{"compound": "RhCu2Al3", "space_group": "Cmmm", "method": "SCAN+rVV10", "ΔE_f [eV atom⁻¹]": -0.68}
{"compound": "Mg3Sc4Rh", "space_group": "P4/mmm", "method": "PBEsol", "minimum optical phonon frequency ω_min at the Γ point (imaginary modes negative) [cm⁻¹]": 63.12}
{"compound": "ordered Mg0.25Hg0.75S", "space_group": "I-42m", "method": "WC", "electron effective mass [mₑ]": 0.06}
{"compound": "GeBiTe3", "space_group": "R-3", "system": "lattice parameters set to GeSbTe3 values", "method": "r²SCAN+D3(BJ)", "remark": "without LO-TO splitting", "highest-frequency Γ mode without LO–TO splitting [cm⁻¹]": 293}
{"compound": "Na2AuAs", "space_group": "Cmcm", "method": "r2SCAN", "unit cell dimension a [Å]": 8.791, "unit cell dimension b [Å]": 7.082, "unit-cell edge length c [Å]": 5.772, "ρ [g/cc]": 5.876, "mean nearest-neighbor separation [Å]": 2.744, "experimental value": "a = 8.871 Å (on the paper's own axes)"}
{"compound": "Mg2Y2HgAu3", "space_group": "I4mm", "method": "HSE06", "minimum optical phonon frequency ω_min at the Γ point (imaginary modes negative) [cm⁻¹]": 46.35}
{"compound": "LiYS2", "space_group": "P-3m1", "method": "SOGGA", "elastic modulus C13 [GPa]": 9.67, "elastic modulus C33 [GPa]": 96.01, "elastic modulus C44 [GPa]": 18.27, "Poisson's ratio (Voigt–Reuss–Hill average)": 0.241, "aggregate compressional wave velocity V_P [km s⁻¹]": 5.146, "transverse acoustic velocity v_T in polycrystalline form [km s⁻¹]": 3.006}
{"compound": "RbHS (rubidium hydrosulfide)", "space_group": "P21/m", "system": "(010) biaxial strain, ε = +0.75%", "method": "r2SCAN", "remark": "without LO-TO splitting", "highest-frequency Γ mode without LO–TO splitting [cm⁻¹]": 2657}
{"compound": "YAu4", "space_group": "I4/mmm", "method": "r2SCAN", "ΔE_f [eV atom⁻¹]": -0.58}
{"compound": "TaTiZnGa", "space_group": "I-4m2", "system": "lattice parameters set to ZrTiZnGa values", "method": "HSE03+SOC", "electronic DOS in a window of about ±0.2 eV centered on the Fermi energy [states/eV per atom]": 0.552, "average Fermi velocity [10⁵ m/s]": 4.481}
{"compound": "Y6Ge3Se2S", "space_group": "C2/m", "method": "r2SCAN", "mean interatomic distance between selenium and its 6 nearest neighbouring atoms [Å]": 2.969, "mean interatomic distance between sulfur and its 6 nearest neighbouring atoms [Å]": 2.927}
{"compound": "CsKZrF6", "space_group": "P312", "method": "r2SCAN", "unit cell dimension a [Å]": 6.448, "unit-cell edge length c [Å]": 5.788, "ρ [g/cc]": 3.005, "mean nearest-neighbor separation [Å]": 2.200, "shortest F nearest-neighbour distance [Å]": 2.020, "longest F bond length in the first coordination shell [Å]": 2.020}
{"compound": "CaRuO4", "space_group": "I41/a", "system": "-0.5% biaxial strain in the (001) plane", "method": "optB88-vdW", "net spin moment [μB/atom]": 0.00}
{"compound": "Zr3Sb", "space_group": "Pm-3m", "system": "lattice parameters set to Ti3Sb values", "method": "rSCAN", "electronic DOS in a window of about ±0.2 eV centered on the Fermi energy [states/eV per atom]": 1.188, "average Fermi velocity [10⁵ m/s]": 3.941}
{"compound": "Ca2H2BrI", "space_group": "P4mm", "method": "PBEsol+D3(BJ)", "remark": "doubtful: it relaxed to a cell whose proportions differ from the given one's by over 8%", "ΔE_f [eV atom⁻¹]": -1.71}
{"compound": "BaCaAu2Zn2", "space_group": "P-3m1", "method": "HSE06", "remark": "without LO-TO splitting", "highest-frequency Γ mode without LO–TO splitting [cm⁻¹]": 187}